Simulation summary

At the r²SCAN level, hexagonal Sc2S (P63mc) shows an a of 3.539 Å, a c-axis lattice parameter of 11.45 Å, a crystal density of 3.262 g/cm³ and an average nearest-neighbor distance of 2.551 Å.
At the r²SCAN level, InS (Pnnm) (-1.6% biaxial strain in the (001) plane) shows a V/N of 24.2 Å³ per atom. In the lab, unstrained InS (Pnnm) shows a volume of 23.29 Å³/atom (diffraction).
According to PET-OMat-S (machine-learned potential), tetragonal Mo2TiNb2 (I4/mmm) has a ΔH_f of -0.02 eV/atom.
At the r²SCAN level, rhombohedral HgCd3S2Se2 (R3m) (remark: without LO-TO splitting) shows a top zone-centre optical mode of 280 cm-1.
According to PET-OMat-S (machine-learned potential), SrLa2 (I4/mmm) has a bulk modulus of 19 GPa.
According to HSE, Hg2GeTe4 (I-4) (+1.12% shear strain between [001] and [100]) has a theoretical E_g^dir of 0.836 eV, a strain energy of 0.235 meV/atom and a shear component of the stress tensor of 0.202 GPa. Experiment gives unstrained Hg2GeTe4 (I-4) a band gap of 0.4 eV (polycrystal, Goldsmid-Sharp estimate from the measured Seebeck maximum).
According to r²SCAN, cubic BiIrTi6 (Pm-3) (+1% (001) biaxial strain) (remark: without LO-TO splitting) has a top zone-centre optical mode of 315 cm-1.
According to HISS, Ga7As6N (I-4m2) has a theoretical E_gap of 1.25 eV.
According to PET-OMat-S (machine-learned potential), Ti2PtAl3 (P3m1) has a ΔH_f of -0.33 eV/atom.
At the GGA-PBEsol level, cubic In2LiPd (Fm-3m) shows an electrical resistivity at 300 K of 9.9 uOhm cm.
At the HSE level, tetragonal Ga4NAs2Sb (I-42m) (at 1.5 gigapascals) shows an a of 5.496 Å, a c-axis lattice parameter of 10.65 Å, a crystal density of 5.826 g/cm³, an average nearest-neighbor distance of 2.183 Å, a shortest As–neighbor distance in the first coordination shell of 2.444 Å and a distance from arsenic to the furthest atom in its first coordination sphere of 2.444 Å.
At the GGA-PBEsol level, orthorhombic RbK3I4 (Cmmm) shows a theoretical E_g^dir of 3.836 eV.